formula & symmetry & method & cell volume per atom [Å3/atom] & lab value \\
\hline
Ag1 Li1 Pu2 Se4 & P2/m & r²SCAN & 25 & - \\
TlBiCdF6 & P-31c & r²SCAN & 20 & - \\
Ag5 Al1 Zn6 & Immm & r²SCAN & 15 & - \\
Cu2 Mg3 Sr1 & P6/mmm & r²SCAN & 22 & - \\
Cu1 Mn1 Rh1 Se4 & Imma & r²SCAN & 20 & - \\
Nb4 Ta4 Ti1 & I4/mmm & r²SCAN & 18 & - \\
Ba1 Pr1 S6 Sn2 & Pmc2$_{1}$ & r²SCAN & 25 & volume 24.01 Å³/atom (293 K, diffraction) \\
ordered Ba$_{0.5}$Sr$_{0.5}$Pd & Pmc2$_{1}$ & r²SCAN & 29 & - \\
Ge1 H1 O5 P1 & P2$_{1}$/c & r²SCAN & 10 & - \\
Cu1 La1 Mg1 & Pmma & r²SCAN & 24 & - \\
Y3Co2In & P4/mmm & r²SCAN & 22 & - \\
K1 O12 P3 Sn2 & R-3c & r²SCAN & 14 & K1 O12 P3 Sn2 (R-3): volume 13.13 Å³/atom (296 K, diffraction) \\